Q: What does SevenNet-l3i5 (machine-learned potential) give for Ba2SnTiO6 (P4mm)?
A: The heat of formation is -2.65 eV/atom.

Q: What does PET-OMat-S (machine-learned potential) give for GeSiCSn (P3m1, no. 156)?
A: The heat of formation is 0.46 eV/atom.

Task: estimate the WC result for ordered Hf0.5Zr0.5SiO4 (I-4m2, no. 119).
Answer: heat of formation -3.33 eV/atom

Q: What does PBEsol give for GaSb (P63/mmc, no. 194)?
A: The heat of formation is 0.05 eV/atom.
Experiment gives GaSb (F-43m) a formation enthalpy of -9.9 kcal/mol (298 K).

Task: estimate the r2SCAN result for TaW2MoSe8 (Pmm2, no. 25) (remark: doubtful: it includes the strain energy of another functional's geometry).
Answer: heat of formation -0.71 eV/atom

Task: estimate the PBE result for KLiZrS3 (Cmcm, no. 63).
Answer: heat of formation -1.50 eV/atom

Task: estimate the TPSS result for PtAg (P63/mmc).
Answer: heat of formation -0.05 eV/atom

Task: estimate the PBE result for CsPbICl2 (P4/mmm).
Answer: heat of formation -1.41 eV/atom

Q: What does PET-OMAD-S (machine-learned potential) give for ordered Ga0.5Al0.5N (R-3m, no. 166)?
A: The heat of formation is -0.77 eV/atom.

Task: estimate the TPSS result for W3MoO12 (P4mm) (remark: doubtful: it includes the strain energy of another functional's geometry).
Answer: heat of formation -2.01 eV/atom

Task: estimate the PBE+D3(BJ) result for BiTaC2 (P3m1).
Answer: heat of formation 0.74 eV/atom

Q: What does r2SCAN give for TlAlPAs (P3m1, no. 156)?
A: The heat of formation is -0.23 eV/atom.

Task: estimate the SCAN result for Co2Pd (P-3m1, no. 164).
Answer: heat of formation 0.05 eV/atom

Q: What does PBE give for CoNi3Ge2Si2 (P4mm, no. 99) (remark: doubtful: it includes the strain energy of another functional's geometry)?
A: The heat of formation is -0.28 eV/atom.

Q: What does PBE+D3(BJ) give for TaPtS4 (P2/m)?
A: The heat of formation is -0.68 eV/atom.

Q: What does PET-OMat-S (machine-learned potential) give for ordered Al0.25In0.75As (Cm, no. 8)?
A: The heat of formation is -0.28 eV/atom.

Task: estimate the SevenNet-l3i5 (machine-learned potential) result for TiMo3 (Cmmm).
Answer: heat of formation -0.08 eV/atom

Task: estimate the PBEsol result for ordered Si0.5Sn0.5 (R3m, no. 160).
Answer: heat of formation 0.18 eV/atom

Q: What does PBE+D3(BJ) give for HfWS2Se2 (P3m1, no. 156)?
A: The heat of formation is -0.96 eV/atom.

Task: estimate the PBEsol result for ordered Na0.5Li0.5AlO2 (C2/m, no. 12).
Answer: heat of formation -2.67 eV/atom

Task: estimate the MACE-MPA-0 (machine-learned potential) result for Th2SbO2I (P4mm, no. 99).
Answer: heat of formation -2.54 eV/atom

Q: What does LDA give for ordered Sc0.5In0.5N (R-3m, no. 166) (remark: doubtful: it includes the strain energy of another functional's geometry)?
A: The heat of formation is -1.15 eV/atom.

Task: estimate the r2SCAN result for tetragonal SrHfO3.
Answer: heat of formation -3.65 eV/atom
When SrHfO3 (Pnma) is measured, the formation enthalpy is -1784 kJ/mol (298 K, Kubaschewski's thermochemical tables).

Task: estimate the PET-OMat-S (machine-learned potential) result for Cr2Nb2C3Si (P3m1, no. 156).
Answer: heat of formation -0.20 eV/atom

Q: What does r2SCAN give for CuInO2 (R3m, no. 160) (remark: doubtful: it includes the strain energy of another functional's geometry)?
A: The heat of formation is -1.02 eV/atom.

Q: What does PET-MAD-S 1.6 (machine-learned potential) give for K5LiSe3 (P-62m, no. 189)?
A: The heat of formation is -1.20 eV/atom.

Task: estimate the LDA result for BN (Fm-3m, no. 225) (remark: doubtful: it includes the strain energy of another functional's geometry).
Answer: heat of formation -0.13 eV/atom
In experiments on BN (hexagonal, P63/mmc), the formation enthalpy is -254.4 kJ/mol, or -1.318 eV/atom (298 K).

Task: estimate the PBE+D3 result for K3Na3Au6As4 (Cm) (remark: doubtful: it includes the strain energy of another functional's geometry).
Answer: heat of formation -0.32 eV/atom

Task: estimate the PBE result for Mn2NiAg (P4/mmm).
Answer: heat of formation 0.12 eV/atom

Q: What does PET-OMat-S (machine-learned potential) give for Mo6PtAl (P-4m2, no. 115)?
A: The heat of formation is -0.19 eV/atom.

Task: estimate the PET-OMat-S (machine-learned potential) result for TiSi3C4 (Pmm2) (remark: doubtful: it includes the strain energy of another functional's geometry).
Answer: heat of formation 0.49 eV/atom

Q: What does MACE-MPA-0 (machine-learned potential) give for NiCu2 (I4/mmm)?
A: The heat of formation is 0.01 eV/atom.